{"compound": "Fe3Sn", "space_group": "Fm-3m", "system": "As substituting for Sn, 1 in 8", "method": "GGA-PBEsol", "density of states N(E) averaged over approximately EF ± 0.4 eV [states/eV per atom]": 0.855, "spin polarization near the Fermi level [%]": -29.68, "total spin moment per cell [μ_B]": 48.42, "highest spin moment of any atom [μ_B]": 2.601}
{"compound": "hafnium indium carbide MAX phase", "space_group": "P6_3/mmc, hexagonal", "method": "GGA-PBE", "unit-cell edge length a [angstrom]": 3.327, "c-axis lattice parameter [angstrom]": 14.89, "lab value": "a = 3.3, c = 14.73 Å (MAX phase)"}
{"compound": "platinum disulfide", "system": "freestanding sheet", "method": "HSE", "ionization energy [eV]": 7.04}
{"compound": "HgIn2", "system": "(100) film, about 9 Å thick", "method": "vdW-DF-cx", "electron work function [eV]": 3.65}
{"compound": "WSiC2", "space_group": "P3m1, trigonal", "system": "substitutional Nb on the W site (site 1 of 2), 1 out of 8", "method": "PET-OMat-S (machine-learned potential)", "substitutional energy [eV]": -0.70}
{"compound": "In4Te2SeS", "space_group": "Pm, monoclinic", "system": "freestanding sheet, 2-layer stack", "method": "PBE0+D4", "calculated band gap [eV]": 2.23}
{"compound": "Pb2MoWO8", "space_group": "I-4, tetragonal", "method": "PET-OMat-S (machine-learned potential)", "polycrystalline shear modulus in the Voigt-Reuss-Hill approximation [GPa]": 22.87, "E_Hill [GPa]": 61.49, "maximum phonon frequency at Γ (simulation cell) [1/cm]": 853.4, "energy relative to the composition-weighted average of PbWO4 and PbMoO4 in their I41/a forms [meV atom⁻¹]": 0.491, "VRH Poisson's ratio": 0.345, "polycrystalline longitudinal sound velocity [km/s]": 3.641}
{"compound": "Ti2CoCuSb2 (11-20) surface", "space_group": "R3m, rhombohedral", "system": "d_slab = 8.4 Å", "method": "MACE-MPA-0 (machine-learned potential)", "surface energy per unit area [J/m²]": 1.30}
{"compound": "palladium silicide", "space_group": "P31m, trigonal", "system": "neutral vacancy on the Pd sublattice (4-fold site), 27-atom simulation cell, Pd-rich chemical potentials", "method": "DFT-LDA", "formation enthalpy [eV]": 1.70}
{"compound": "MgZn2Te3 (100) surface", "space_group": "Imm2, orthorhombic", "system": "d_slab = 10.9 Å", "method": "DFT-LDA", "remark": "doubtful: it includes the strain energy of another functional's geometry", "surface energy per unit area [J/m²]": 0.41}
{"compound": "Au3AgIn", "space_group": "P3m1", "system": "(11-20) surface, 6.9 Å film", "method": "r²SCAN", "remark": "doubtful", "density of states N(E) averaged over approximately EF ± 0.2 eV [states/eV per atom]": 0.382}
{"compound": "GeSi9", "space_group": "Cm", "system": "neutral Si vacancy (site 5 of 9), 30-atom cell", "method": "GGA-PBEsol", "average outward relaxation of the first-neighbor shell around the defect [angstrom]": -0.288, "largest host-atom relaxation distance [angstrom]": 0.478}
{"compound": "Ge2PbC3", "space_group": "P3m1", "system": "sheet, 2 layers", "method": "rev-vdW-DF2", "⟨dNN⟩ [angstrom]": 1.962, "height difference Δz between the highest and lowest atoms [angstrom]": 18.79, "average layer spacing d_avg [angstrom]": 11.16}
{"compound": "Cu2Al3", "space_group": "I4/mmm", "system": "(101) surface, 10.9 Å film", "method": "DFT-LDA", "remark": "doubtful: it includes the strain energy of another functional's geometry", "surface energy per unit area [J/m²]": 1.40}
{"compound": "ordered AlP0.5As0.5", "space_group": "R3m, rhombohedral", "system": "neutral vacancy on the P sublattice (site 2 of 2), periodic cell with 32 atoms", "method": "PBE+D3(BJ)", "calculated largest energy gap near the Fermi level [eV]": 0.250, "calculated highest occupied to lowest unoccupied eigenvalue gap [eV]": 0.000}
{"compound": "Hf2Pd", "space_group": "I4/mmm", "system": "(100) surface, 6.5 Å film", "method": "GGA-PBEsol", "electron work function [eV]": 3.54}
{"compound": "ordered PtSe1.75Te0.25", "system": "substitutional Bi on the Se site (site 4 of 7) in a sheet, 1 out of 14", "method": "GGA-PBE", "remark": "doubtful", "electron work function [eV]": 4.89}
{"compound": "rubidium hexafluorostannate", "space_group": "P-3m1, trigonal", "method": "PET-MAD-S 1.6 (machine-learned potential)", "enthalpy of formation [eV/atom]": -3.02}
{"compound": "ferroelectric lithium niobate (11-20) surface", "system": "d_slab = 7.7 Å", "method": "GGA-PBEsol", "ionization energy [eV]": 7.20}
{"compound": "PtPdRu2Ni2Si3", "space_group": "Amm2, orthorhombic", "method": "GGA-PBE", "V/N [A^3/atom]": 13.2}
{"compound": "MgScGe2", "space_group": "Amm2, orthorhombic", "method": "WC", "density of states N(E) averaged over approximately EF ± 0.2 eV [states/eV per atom]": 0.455, "average electron speed at the Fermi level [10⁵ m/s]": 4.342}
{"compound": "MnFe2Ni9", "space_group": "P4/mmm, tetragonal", "system": "substitutional Au on the Ni site (site 2 of 4), with 5.56% gold", "method": "GGA-PBEsol", "unit-cell edge length a [angstrom]": 3.550, "c-axis lattice parameter [angstrom]": 10.48, "avg. dopant–NN distance (12 neighbors) [angstrom]": 2.558, "relative change in volume per atom [%]": 3.011}
{"compound": "PdSi", "space_group": "P213", "system": "(001) surface, 7.2 Å film", "method": "GGA-PBEsol", "density of states N(E) averaged over approximately EF ± 0.2 eV [states/eV per atom]": 0.327}
{"compound": "Sr6MgCdIr2O12", "space_group": "R32, rhombohedral", "method": "r²SCAN", "remark": "doubtful: it includes the strain energy of another functional's geometry", "energy relative to the composition-weighted average of Sr3CdIrO6 and Sr3MgIrO6 in their R-3c forms [meV atom⁻¹]": 2.871}
{"compound": "TiTaMo6", "space_group": "P4/mmm", "system": "Mg substituting for Ti, 1 in 4", "method": "MS2", "density of states N(E) averaged over approximately EF ± 0.4 eV [states/eV per atom]": 0.703}
{"compound": "In2Ga2AlAs5", "space_group": "Cm, monoclinic", "method": "SevenNet-l3i5 (machine-learned potential)", "elastic Debye temperature θD [K]": 262.1}
{"compound": "NaCl-type sodium iodide", "system": "neutral vacancy on the I sublattice, 32-atom simulation cell, Na-rich chemical potentials", "method": "MACE-MPA-0 (machine-learned potential)", "formation enthalpy [eV]": -0.22}
{"compound": "MgLaGa", "space_group": "P31m, trigonal", "system": "substitutional Sn on the Mg site, 1 out of 9", "method": "GGA-PBEsol", "density of states N(E) averaged over approximately EF ± 0.4 eV [states/eV per atom]": 0.612}
{"compound": "WGeSi (001) surface", "space_group": "Cmcm, orthorhombic", "system": "d_slab = 4.6 Å", "method": "GGA-PBE", "surface energy per unit area [J/m²]": 1.81}
{"compound": "manganese telluride", "space_group": "Cmc2_1, orthorhombic", "method": "GGA-PBEsol", "calculated largest energy gap near the Fermi level [eV]": 1.157, "calculated highest occupied to lowest unoccupied eigenvalue gap [eV]": 1.157, "lab value": "MnTe (NiAs type, P63/mmc): band gap 1.27 eV"}
{"compound": "β-gallium selenide", "method": "HSE", "calculated band gap [eV]": 1.71, "lab value": "band gap 2.0 eV"}
{"compound": "MoCoSi (110) surface", "space_group": "F-43m, cubic", "system": "d_slab = 9.8 Å", "method": "r²SCAN", "net spin moment [Bohr magnetons per atom]": 0.04}